First-principles data

| formula | symmetry | case | theory | remark | average volume per atom [Å³ per atom] | experimental value |
|---|---|---|---|---|---|---|
| As1 P1 Pd1 Rb2 | P21/m, monoclinic | -1.2% biaxial strain in the (001) plane | r²SCAN | - | 29.6 | - |
| Al3 La1 | Pmmn, orthorhombic | - | SOGGA | - | 21.3 | - |
| B1 Ga1 N1 P1 | P3m1, trigonal | -1.5% biaxial strain in the (10-10) plane | PBEsol | - | 11.4 | - |
| As1 La6 Sb2 Te3 | C2/m, monoclinic | - | PBEsol | - | 32.2 | - |
| C1 Sc2 | P63/mmc, hexagonal | - | MS-B86bl | - | 18.5 | - |
| Be1 Cd1 Se1 Te1 | Pmm2, orthorhombic | +1% biaxial strain in the (100) plane | r²SCAN | - | 25.8 | - |
| Cu2 Mg3 Si2 Zn1 | P3m1, trigonal | - | PBEsol | - | 16.0 | - |
| As1 Be2 P3 Si2 | C2, monoclinic | - | PBEsol | - | 17.0 | - |
| In1 Mn2 Rh1 | F-43m, cubic | - | r²SCAN+rVV10 | not the ground state | 15.7 | - |
| Br3 Cu2 I3 Te1 | P1, triclinic | - | HSE06+D3(BJ) | doubtful: this method may have relaxed the cell to another structure than the given one | 29.6 | - |
| InGa3P2Sb2 | C2 | - | PBEsol | - | 25.2 | - |
| Cl6 Cs2 In1 Li1 | P-3m1, trigonal | - | PBEsol | - | 28.1 | Cl6 Cs2 In1 Li1 (R-3m): volume 28.02 Å³/atom (diffraction) |
| Ba1 Cu2 Te2 | P-3m1, trigonal | - | LDA | - | 25.2 | - |
| La4 Zr1 | R-3m, rhombohedral | at 2 GPa | PET-MAD-S 1.6 (machine-learned potential) | - | 30.7 | - |
| Na2Li2ZrO4 | C2/m | - | LDA | - | 11.6 | - |
| As2 In5 P2 Sb1 | Cm, monoclinic | +1.6% uniaxial strain along [100] | PBEsol | - | 28.4 | - |
| At3 K1 Rb2 | P-3m1, trigonal | - | r²SCAN | - | 52.3 | - |
| Hf1 Ni1 S4 Zr1 | Cm, monoclinic | -1% biaxial strain in the (001) plane | PET-OMat-S+D3(BJ) (machine-learned potential) | - | 18.1 | - |
| ordered Al0.5In0.25Ga0.25 | P4/mmm, tetragonal | - | LDA | - | 18.5 | - |
| 2H-VTe2 | - | - | HSE06+D3(BJ) | - | 23.5 | VTe2 (C2/m): volume 24.47 Å³/atom (diffraction) |
| C4 Mo1 Si2 W1 | P3m1, trigonal | - | PBEsol | - | 11.4 | - |
| Al4PAsSb2 | R3m | - | optB88-vdW | - | 26.0 | - |
| Cd1 O1 | P3m1, trigonal | - | PBEsol | - | 16.1 | Cd1 O1 (Fm-3m): volume 12.94 Å³/atom (diffraction) |
| Hf3 N1 V1 | Pm-3m, cubic | - | r²SCAN | - | 16.9 | - |
| RbVCl6 | F-43m | - | HSE06 | - | 32.0 | - |
| Bi2 O7 Si2 | C2/m, monoclinic | - | MACE-MPA-0 (machine-learned potential) | - | 14.3 | - |
| CdZn3Se3Te | Pmm2 | +2.4% uniaxial strain along [010] | r²SCAN-L | - | 26.0 | - |
| Pt2 S2 Te4 Zr1 | P3m1, trigonal | at 1 GPa | optB88-vdW | - | 24.5 | - |
| Al2 Co3 W1 | P4/mmm, tetragonal | -0.75% biaxial strain in the (001) plane | EAM (force field) | doubtful: it relaxed to a cell whose proportions differ from the given one's by over 8% | 13.9 | - |
| Ge1 Ni1 Pd1 | P4/nmm, tetragonal | - | HSE12s | - | 13.3 | - |
| C1 Hf4 N3 | P4/mmm, tetragonal | - | MACE-MPA-0 (machine-learned potential) | - | 11.8 | - |
| ordered YSn0.5Ge0.5 | Pm, monoclinic | - | r²SCAN | - | 25.2 | - |